| Crystal | Symmetry | System | expt. | Method | Remark | Result |
|---|---|---|---|---|---|---|
| ordered HgSe<sub>0.8</sub>Te<sub>0.2</sub> | I-4m2, #119 | (100) surface, d<sub>slab</sub> = 4.4 Å | - | PBEsol | - | E<sub>vac</sub> − E<sub>CBM</sub> 4.18 eV |
| tungsten(IV) sulfide | P6<sub>3</sub>/mmc, #194 | 2D sheet, 1L nanosheet | WS2 (R3m): ionisation energy = 5.74 eV (film, 1 layer) | PBE | - | ionisation energy 5.69 eV |
| ZnSnAsSb | R3m | - | - | PET-MAD-S 1.6 (machine-learned potential) | - | ΔH<sub>f</sub> -0.15 eV/atom |
| iron monoxide | P4<sub>2</sub>/mmc, #131 | (101) surface, d<sub>slab</sub> = 9.7 Å | - | PBEsol | not the ground state | magnetization M 1.28 Bohr magnetons per atom |